With HSE06@PBE, we obtain for an atomically thin sheet of SnSb2S2Te2 (-1% equibiaxial in-plane strain) a theoretical band gap of 0.56 eV. With revPBE, we obtain for HfZrMo4N6 (C2/m) (on the lattice of HfZrTi4N6) a theoretical band gap of 0.00 eV. Calculations on MgZn2O3 (P3m1) (+1.5% biaxial strain parallel to (0001), zero out-of-plane strain) with PBEsol yield a theoretical band gap of 1.11 eV. Experiment gives MgZn2O3 (alloy, P63mc) a band gap of 3.99 eV (film, optical transmission). Calculations on SrAl2ZrO6 (P4/mmm) with GW (G0W0 from PBEsol) yield a theoretical band gap of 3.22 eV. With LDA, we obtain for CoNi3B2 (Fmm2) (+0.75% (001) biaxial strain) a theoretical band gap of 0.00 eV. With PBE, we obtain for WC (P63mc) a theoretical band gap of 0.00 eV. Experimentally, WC (P-6m2) has a band gap of 0 eV (a metal, no gap). With GW (G0W0 from PBEsol), we obtain for ordered Si0.5Ge0.5 (P3m1) a theoretical band gap of 0.87 eV. When Si0.5Ge0.5 (alloy, amorphous) is measured, the optical gap is 1.43 eV (film, hydrogenated a-Si,Ge:H, about 50 at.% Ge, magnetron sputtered, Tauc plot). With LDA, we obtain for WRu3O8 (Pmmm) (-0.5% (001) biaxial strain) a theoretical band gap of 0.00 eV.